CoNiPd2 (P-6m2) was studied in DFT (PBE), where its calculated band gap Eg equals 0.00 eV.
Within DFT (PBE), Ge2N4Si (P21/m) is found to have a calculated band gap Eg of 2.94 eV.
Within HSE03, Cs2IMgSb (Cc) is found to have a calculated band gap Eg of 1.76 eV.
Experiment gives CdF2 (Fm-3m) a band gap of 7.8 eV (an indirect gap, at an unstated temperature). cubic cadmium fluoride was studied in HSE06@PBE, where its calculated band gap Eg equals 5.10 eV.